DFT results

* orthorhombic MoYN3 (space group Ama2): MN15 calculated smallest valence-to-conduction band gap at the same k-point 4.076 eV
* cubic InLa7 (space group Fm-3m), +4.5% axial strain in the [110] direction: PBEsol mean atomic volume 32.3 Å^3/atom
* orthorhombic ordered SrRu2GeAs0.5P0.5 (space group Amm2), (100)-plane biaxial strain: -2%: rev-vdW-DF2 calculated bandgap 0.00 eV
* cubic WBaF6 (space group Fm-3m), +2% axial strain in the [001] direction: vdW-DF3-opt1 (remark: doubtful: the average over energy may be far from the value at the Fermi level itself, and can even change the other way) N(E) within ~0.2 eV of EF 1.944 states/eV per atom
* hexagonal Cu2Ni3Y (space group P6/mmm), (0001)-plane biaxial strain: +1.5%: WC mean atomic volume 13.7 Å^3/atom
* tetragonal CuAuPt2 (space group P4/mmm): PBEsol lowest ω_opt(Γ) (< 0 if imaginary) 70.70 cm⁻¹, basal-plane ρe-ph at 300 K 5.853 micro-ohm cm, phonon-limited resistivity along the c axis at 300 K 6.535 micro-ohm cm, electron-phonon coupling constant λ 0.262, mean free path of electrons at 300 K 15.48 nm
* orthorhombic In2ScS4 (space group Imma): PET-MAD-S 1.6 (machine-learned potential) incompressibility 61 GPa
* CuAlS2 (space group C2): PET-OMAD-S (machine-learned potential) lowest ω_opt(Γ) (< 0 if imaginary) 36.50 cm⁻¹
* zircon lutetium orthovanadate: r2SCAN+D3(BJ) one-third of the trace of the high-frequency dielectric tensor 4.147, directionally averaged long-wavelength refractive index 2.037, birefringence n∥ − n⊥ relative to the optic axis 0.179
* tetragonal Mo3TaNb2 (space group P4mm): LDA N(E) within ~0.2 eV of EF 0.580 states/eV per atom
* Zn2HgSe3 (space group I212121): r2SCAN+SOC mean atomic volume 22.3 Å^3/atom
* InNiSb (space group F-43m): PBEsol elastic stiffness coefficient c44 32.60 GPa, ħω_p (directional average) 5.277 eV, bulk resistivity × MFP, directional mean 13.83 10⁻¹⁶ Ω m², Poisson's ratio from the Hill-averaged bulk and shear moduli 0.328, isotropic aggregate VP 4.199 km s⁻¹, vt (polycrystal) 2.126 km s⁻¹
* Ga5N4P (space group R3m): PBEsol (remark: without LO-TO splitting) highest phonon wavenumber at q = 0 (without LO–TO splitting) 655 cm⁻¹
* cubic FeNbV2 (space group Fm-3m): HISS incompressibility 207 GPa
* orthorhombic indium vanadate (space group Cmcm), +0.8% axial strain in the [100] direction: r2SCAN lattice parameter a 5.791 Å, unit-cell parameter b 8.488 Å, lattice parameter c 6.625 Å, ρ_calc 4.686 g/cm³, ⟨dNN⟩ 1.777 Å, shortest V–neighbor distance in the first coordination shell 1.658 Å [experiment: InVO4 (Cmcm): a = 5.758, b = 8.53, c = 6.587 Å (powder X-ray diffraction, on the paper's own axes); unstrained InVO4 (phase not stated): density 4.61 g/cm³ (crystalline phase)]
* K2NiF4-type barium orthostannate: HSE06 calculated smallest valence-to-conduction band gap at the same k-point 4.733 eV